DFT results

## trigonal GaGeP (P3m1)
PET-OMat-S (machine-learned potential) results
remark: without LO-TO splitting
highest zone-center phonon: 354 cm⁻¹

## W2Mo2S7Se (P3m1)
PET-OMAD-S+D3(BJ) (machine-learned potential) results
remark: without LO-TO splitting
highest zone-center phonon: 465 cm⁻¹

## trigonal BaMgAg2V2O8 (P-3), uniaxial [1-100] strain of +0.75%
GGA-PBEsol results
remark: without LO-TO splitting
highest zone-center phonon: 868 cm⁻¹

## tetragonal MgCd2HgTe4 (P-42m), under 1 GPa pressure
HSE06 hybrid DFT results
remark: without LO-TO splitting
highest zone-center phonon: 255 cm⁻¹

## orthorhombic HfZr2N (Immm)
GGA-PBEsol results
remark: without LO-TO splitting
highest zone-center phonon: 569 cm⁻¹

## 2H-WSe2 (P63/mmc), at 0.5 GPa
rev-vdW-DF2 results
remark: without LO-TO splitting
highest zone-center phonon: 301 cm⁻¹
experimental value: WSe2 (P63/mmc) at ambient pressure: highest zone-centre phonon = 310 cm⁻¹ (resonant Raman scattering)

## cubic LaFeF6 (Fm-3m), biaxial ε∥ = -0.8%, (110) plane
PET-OMat-S (machine-learned potential) results
remark: without LO-TO splitting
highest zone-center phonon: 590 cm⁻¹

## orthorhombic Hf2PdSi2 (Immm)
vdW-DF2 results
remark: without LO-TO splitting
highest zone-center phonon: 423 cm⁻¹

## SrZnO2 (P3121)
rigid-ion Morse (force field) results
remark: without LO-TO splitting
highest zone-center phonon: 718 cm⁻¹

## trigonal LaAuCdSb2 (P3m1)
vdW-DF3-opt2 results
remark: without LO-TO splitting
highest zone-center phonon: 152 cm⁻¹

## orthorhombic iron monoboride (Cmcm)
BEEF-vdW results
remark: without LO-TO splitting
highest zone-center phonon: 778 cm⁻¹

## tetragonal ordered ZnS0.5Se0.5 (P-4m2), under 4.5 GPa pressure
GGA-PBEsol results
remark: without LO-TO splitting
highest zone-center phonon: 337 cm⁻¹

## orthorhombic ScNiAl2 (Cmcm)
GGA-PBEsol results
remark: without LO-TO splitting
highest zone-center phonon: 375 cm⁻¹

## tetragonal V2Co3 (I4/mmm)
r2SCAN meta-GGA results
remark: without LO-TO splitting
highest zone-center phonon: 293 cm⁻¹

## Hf2ZrPd3Zn6 (Imm2)
GGA-PBEsol results
remark: without LO-TO splitting
highest zone-center phonon: 220 cm⁻¹

## MgAg2GeSe4 (I-4), +0.8% uniaxial strain along [100]
PET-MAD-S 1.6 (machine-learned potential) results
remark: without LO-TO splitting
highest zone-center phonon: 284 cm⁻¹